crystal; symmetry; system; functional; volume per atom [Å3/atom]; expt.
Ag2HgGe; F-43m; -; PBE+D3(BJ); 19; -
MgGe3O7; No. 5; -; rigid-ion Morse (force field); 11; -
Ba2ZrSnO6; I4/m; -; PET-OMat-S (machine-learned potential); 15; -
ordered In0.5Ga0.5P; No. 8; -; PET-MAD-S 1.6 (machine-learned potential); 23; -
GeBi2Te4; R-3m; -; LDA; 31; volume = 29.61 Å³/atom (diffraction)
ordered Sc0.5In0.5N; No. 123; -0.5% uniaxial strain along [110]; LAK; 12; -
lonsdaleite (C); -; -; LDA; 6; volume = 5.56 Å³/atom (diffraction)
TiVGe2Si2; F222; -; PBEsol; 14; -
Fe2Co7Ni; No. 156; -; PBE; 11; -
YSc2N3; C2/m; -; PBEsol; 12; -
Sn; No. 194; +1.6% biaxial strain in the (11-20) plane; vdW-DF-cx; 37; unstrained Sn (I41/amd): volume = 27.06 Å³/atom (298 K, diffraction)
Pd2IrPtGe4; No. 6; -; optB88-vdW; 17; -
CeAsP; No. 129; -; MACE-MPA-0 (machine-learned potential); 22; -
ordered ZnS0.6Se0.2Te0.2; No. 44; -0.5% biaxial strain in the (001) plane; LAK; 23; -
InSbS3; No. 12; -; PBE+D3(BJ); 25; -
ordered PbTi0.5Hf0.5O3; No. 38; at 6 GPa; PBE; 13; -
α-quartz SiO2; -; at 10 GPa; PBE; 11; SiO2 (P3221) at ambient pressure: volume = 12.57 Å³/atom (diffraction)
NbTi3Si2Ge2; No. 47; at 7.5 GPa; PBE; 15; -
Co2Ni2Pd; No. 166; -; PBEsol; 11; -
ordered Ba0.5Sr0.5ZrO3; No. 25; -; PBEsol; 14; -
CaPb2; No. 194; -; r2SCAN; 32; -
Li2GeTeO6; No. 146; -0.5% biaxial strain in the (11-20) plane; PET-OMat-S (machine-learned potential); 10; -
ordered W0.5Mo0.5Al5; No. 149; -1% uniaxial strain along [11-20]; PBE; 15; -
delafossite CuAlO2; No. 166; -1.2% biaxial strain in the (0001) plane; PBE; 10; unstrained CuAlO2 (R-3m): volume = 10.04 Å³/atom (diffraction)
ZnSiN2; No. 156; -; PBE; 11; -
MoF3; No. 167; -; PBEsol; 15; volume = 14.10 Å³/atom (diffraction)
ZrTiSi2O8; P321; P321 order with 100% unlike pairs; r2SCAN; 19; -
ordered Na2AuSb0.5As0.5; No. 38; -; PBE; 25; -
HfWO5; No. 31; -; SevenNet-0+D3(BJ) (machine-learned potential); 14; -
ZnCNi3; No. 221; -; MACE-MPA-0 (machine-learned potential); 11; -
ordered K0.5Na1.5Ga3; No. 107; -3% biaxial strain in the (001) plane; LDA; 22; -
CuInSiO4; No. 24; at 3 GPa; PBEsol; 11; -